Simulation summary

| Crystal | Symmetry | Case | Theory | E_f [eV per atom] | expt. |
|---|---|---|---|---|---|
| double perovskite Ba₂SmSbO₆ | - | - | r²SCAN | -2.90 | - |
| Cs₃Mo₃(PO₄)(SO₄)₅ | P1 | - | r2SCAN+U | -1.94 | - |
| PbFe₇(SO₄)₈(OH)₇·H₂O | P1 | - | r2SCAN+U+rVV10 | -1.50 | - |
| Mn2Bi | Cmcm | - | r²SCAN | 0.10 | - |
| AgCd₂InSe₄ | I4̄2m | - | HSEsol | -0.63 | - |
| SbClF2 | Ama2 | - | r²SCAN | -1.98 | - |
| Zr6In2N | Fm-3m | - | r²SCAN | -0.64 | - |
| Sc7HfV7O28(CO4) | Fmm2 | - | HSE | -2.91 | - |
| La₃N₄H₃ | P2 | - | r²SCAN | -1.07 | - |
| GaAs₂O₆ | P6₃ | - | r²SCAN | -1.51 | - |
| K₄Ga₂O₃(O₂)₂ | C2 | - | r²SCAN | -1.54 | - |
| Cs₂C₉ | P6/mmm | - | r2SCAN+rVV10 | -0.02 | - |
| LiRh₄In₅ | C2/m | - | r2SCAN+rVV10 | -0.51 | - |
| Ra₃(AsO₄)₂ | P3̄ | - | r²SCAN | -2.31 | - |
| HfFe₂Co₃ | P3̄m1 | - | r²SCAN | -0.20 | - |
| WTe | P6₃/m | - | r2SCAN+rVV10 | -0.03 | - |
| FeB₂ | Cmcm | - | r²SCAN | -0.08 | - |
| LiCuCdSiSe4 | I-4 | - | HSEsol | -0.74 | - |
| AlIrV₂O₈ | C2/m | - | r2SCAN+U | -2.23 | - |
| CaMgSn | Pnma | - | r²SCAN | -0.65 | - |
| SiTe | R3m | - | rev-vdW-DF2 | 0.17 | - |
| Mg11BeSnSi11As24 | P1 | - | r2SCANh | -0.41 | - |
| BaSr(O₂)₂ | P4/mmm | - | HSE | -1.88 | - |
| Cr₂WO₆ | Pbcn | - | r2SCAN+U | -2.30 | - |
| Sc₅Te₆ | C2/m | - | r2SCAN+rVV10 | -1.41 | - |
| K₄LiMg₂GaAs₄ | I4̄2m | - | r2SCAN+rVV10 | -0.78 | - |
| TiNbRu₂ | Fm3̄m | - | r²SCAN | -0.53 | - |
| hexagonal Bi₂Ge₂Te₅ | - | - | rev-vdW-DF2 | -0.16 | formation enthalpy -210 kJ/mol (powder, 298 K, EMF of concentration cells) |
| NiSiP | P2₁/c | spin-restricted | r²SCAN | -0.33 | - |
| HfTiC2 | R-3m | - | r²SCAN | -0.99 | - |
| Al₂GeO₅ | Cc | - | r²SCAN | -2.74 | - |
| SrO | R3̄m | - | r²SCAN | -2.94 | SrO (Fm-3m): formation enthalpy -592 kJ/mol (298 K) |